Simulation summary

PBEsol run on tetragonal CoNiIn2 (space group P4/mmm, No. 123), (001) biaxial strain, ε = -1.6% finished: strain normal to the (001) plane = 2.642 %
PBEsol run on trigonal ordered Cd0.5Hg0.5S (space group P3m1, No. 156), P3m1-type order, 33% pairs of dissimilar atoms finished: lattice constant a = 4.146 Å, lattice constant c = 20.24 Å, density = 6.234 g/cm³, mean distance to the nearest neighbour = 2.532 Å
GW (G0W0 from PBE) run on NaCl-type NaBr, pressurized to 2 GPa finished: calculated band gap = 6.65 eV [measured: NaBr (Fm-3m) at ambient pressure: band gap = 7.1 eV]
PBE+D3(BJ) run on trigonal BiBr3 (space group P-3, No. 147) finished: calculated smallest direct gap = 2.812 eV
PET-OMat-S+D3(BJ) (machine-learned potential) run on trigonal Al2InN3 (space group P-3m1, No. 164) finished: energy of formation = -0.78 eV per atom
revTPSS run on orthorhombic Hf2ZrNbO8 (space group Pmm2, No. 25), (001) biaxial strain, ε = +1.5% (remark: doubtful) finished: density of states within about 0.4 eV of the Fermi level = 0.249 states/eV per atom
GFN1-xTB (tight binding) run on SnSi4C5 (space group R3m) finished: calculated smallest direct gap = 2.718 eV
r²SCAN run on orthorhombic CaZn3O4 (space group Amm2, No. 38), biaxially strained by +2% in the (010) plane, cell otherwise fixed finished: hole mass (harmonic mean over directions) = 0.808 m_e, mean in-plane stress, positive in tension = 5.292 GPa
rSCAN run on tetragonal WTaC2 (space group P4/mmm, No. 123) finished: energy of formation = -0.25 eV per atom
PET-OMat-S+D3(BJ) (machine-learned potential) run on alpha-AlF3 (space group R-3c) finished: volume = 11.0 Å³ per atom [measured: volume = 10.90 Å³/atom (diffraction)]
PBE run on orthorhombic BC2N (space group Pmm2, No. 25), (100) biaxial strain, ε = -1.5% finished: volume = 5.8 Å³ per atom
non-SCC DFTB (tight binding) run on w-BN, +2% axial strain in the [0001] direction finished: energy relative to the unstrained cell = 5.037 meV/atom, uniaxial stress, positive in tension = 12.09 GPa
LAK run on rhombohedral InVCGe (space group R3m, No. 160) finished: calculated band gap = 0.56 eV
PBE run on trigonal Pb2SbBr (space group P3m1, No. 156) finished: hole mass (harmonic mean over directions) = 0.765 m_e
HSE06@PBE run on MgZnPI, sheet, +3% uniaxial strain in its plane, at right angles to a shortest lattice vector (remark: doubtful) finished: ionization potential = 3.64 eV
PBE run on orthorhombic BaCoOSe (space group Cmcm, No. 63) finished: density of states within about 0.2 eV of the Fermi level = 0.495 states/eV per atom, spin polarisation near the Fermi level = -92.38 %, largest spin moment on one atom = 2.197 μB
SevenNet-0+D3(BJ) (machine-learned potential) run on rhombohedral ordered AsSbSe0.5Te2.5 (space group R3m, No. 160) finished: bulk modulus = 47 GPa
HSE06@PBE run on periclase (MgO), biaxially strained by +4.5% in the (111) plane, cell otherwise fixed finished: calculated smallest direct gap = 5.416 eV [measured: unstrained MgO (rock-salt, Fm-3m): band gap = 7.8 eV (approximate)]
LDA run on trigonal ordered Ga0.5Al0.5P (space group P3m1, No. 156) finished: lattice constant a = 3.821 Å, lattice constant c = 6.296 Å, density = 3.309 g/cm³, mean distance to the nearest neighbour = 2.344 Å, shortest distance from P to its first shell of neighbours = 2.344 Å, longest distance from P to its first shell of neighbours = 2.365 Å
PBE0@PBE run on HfSnTe4 (space group I-4) finished: calculated band gap = 1.54 eV
MACE-MPA-0 (machine-learned potential) run on orthorhombic Ag3Cu3Sn2 (space group Pmm2, No. 25), (001) biaxial strain, ε = +1% finished: volume = 17.2 Å³ per atom
HSE06@PBE run on Bi2Sb2Te3Se3, sheet, +0.8% biaxial strain in its plane finished: ionization potential = 5.58 eV
LDA run on monoclinic GaAl2AsSb2 (space group Cm, No. 8) finished: mean electron mass = 0.18 electron masses
LAK run on cubic In4As3N (space group P-43m, No. 215) finished: energy of formation = -0.24 eV per atom